SrIrNi (space group Imma) by vdW-DF3-opt1 -> atomic volume 17.5 A^3/atom
germanane (germanium monohydride) (space group P-3m1) by rev-vdW-DF2 -> atomic volume 17.7 A^3/atom
Cs2CaCd2S4 (space group C2/m), -2.4% uniaxial strain along [100] by r2SCAN meta-GGA -> ε(0) 10.1
Pb5Se4Te (space group R-3m), at 6 GPa by optB88-vdW -> theoretical minimum vertical band gap 0.204 eV
tetragonal Ru2Ge3, at 3 GPa by GGA-PBEsol (remark: without LO-TO splitting) -> highest optical phonon frequency at Γ 342 cm⁻¹
rhombohedral lanthanum aluminate, -1.5% biaxial strain in the (0001) plane by PBEsol+D3(BJ) -> theoretical E_gap 3.67 eV [measured: unstrained LaAlO3 (perovskite, R-3c): band gap 5.6 eV]
zinc-blende ZnS (space group F-43m), +2% uniaxial strain along [001], other dimensions held by PBEsol+U+D3(BJ)-ATM (remark: without LO-TO splitting) -> highest optical phonon frequency at Γ 287 cm⁻¹ [measured: unstrained ZnS (F-43m): highest zone-centre phonon 278 cm⁻¹ (at 16 K, by Raman scattering)]
In3AlPAs3 (space group R3m) by HSE06 hybrid DFT -> min. optical phonon freq. at Γ (imag. as negative) 40.10 cm⁻¹
anticotunnite lithium sulfide, -1.5% biaxial strain in the (100) plane by r2SCAN+D3(BJ) -> theoretical minimum vertical band gap 4.705 eV
Hg7S2Se2Te3 (space group R3m) by GGA-PBEsol -> C44 11.81 GPa, polycrystalline Poisson's ratio ν (Hill average) 0.370, longitudinal acoustic velocity (polycrystalline average) 2.886 km s⁻¹, aggregate shear-wave velocity V_S 1.312 km s⁻¹, Debye temperature from elastic constants 141.4 K
MgSn5 (space group P-62m) by HSE06 hybrid DFT -> min. optical phonon freq. at Γ (imag. as negative) 13.30 cm⁻¹
BaCu2P2 (space group P4/nmm) by PET-OMat-S (machine-learned potential) -> G_H 39.23 GPa, Hill-averaged Young's modulus 99.91 GPa, C11 118.3 GPa, C12 64.25 GPa, C13 52.39 GPa, C33 94.85 GPa
Ga2Al4N3As3 (space group Cm), +0.8% uniaxial strain along [100] by r2SCAN meta-GGA -> theoretical E_gap 0.00 eV
SrLaZr2O6 (space group I-42m), on the lattice of SrLaTi2O6 by GGA-PBEsol -> N(E) within ~0.2 eV of E_F 0.284 states/eV per atom
Sr2ScNbO6 (space group Fm-3m) by N12 -> electron band mass 0.61 m0
Cd5ZnTe6 (space group P3m1) by GGA-PBEsol (remark: without LO-TO splitting) -> highest optical phonon frequency at Γ 183 cm⁻¹
MgPbSe2 (space group P-3m1) by DFT-LDA -> theoretical E_gap 0.41 eV
LaAuAs (space group P63/mmc) by GGA-PBEsol -> bulk elastic modulus 93 GPa
ZrTaSi2 (space group Pmc2_1) by DFT-LDA -> N(E) within ~0.4 eV of E_F 0.443 states/eV per atom
Hf2ZrTi3N6 (space group C2/m), -1.6% uniaxial strain along [100] by GGA-PBEsol -> min. optical phonon freq. at Γ (imag. as negative) 109.3 cm⁻¹
rhombohedral Al4C3 (space group R-3m), -1% uniaxial strain along [1-100] by GGA-PBEsol -> atomic volume 11.4 A^3/atom [measured: unstrained Al4C3 (R-3m): volume 11.42 Å³/atom (diffraction)]
Sc2AlIn (space group Fm-3m), on the lattice of Sc2ZnIn by BEEF-vdW (remark: without LO-TO splitting) -> highest optical phonon frequency at Γ 244 cm⁻¹
Ti3NbAl4 (space group C2) by MACE-MPA-0 (machine-learned potential) -> min. optical phonon freq. at Γ (imag. as negative) 113.2 cm⁻¹
VFeBi (space group P6_3/mmc) by PBEsol+SOC (remark: doubtful) -> largest single-site spin moment (m_max) 1.082 μB
CsNaCdS2 (space group I-4m2) by HSE06 hybrid DFT -> theoretical minimum vertical band gap 2.786 eV
Cd2Nb2S7 (space group C2/m) by PET-OMat-S (machine-learned potential) -> bulk elastic modulus 29 GPa
Nb8MoW (space group P-1) by HSE06 hybrid DFT -> atomic volume 17.3 A^3/atom
WMo8 (space group I4/mmm), +3.6% biaxial strain in the (100) plane, other dimensions held by BEEF-vdW -> theoretical E_gap 0.00 eV
Mg2SiGeN4 (space group Pc) by HSE06 hybrid DFT (remark: doubtful: it includes the strain energy of another functional's geometry) -> mixing energy relative to MgSiN2 and MgGeN2 in the Pna21 structure 2.549 meV per atom
Sc3BiSe4Cl4 (space group Cm) by mBEEF (remark: doubtful: it includes the strain energy of another functional's geometry) -> heat of formation -1.71 eV atom⁻¹
YTi2InC (space group P4/mmm) by WC -> heat of formation -0.51 eV atom⁻¹
La2ZrScGe2 (space group Immm), at 8 GPa by vdW-DF2 -> N(E) within ~0.2 eV of E_F 1.230 states/eV per atom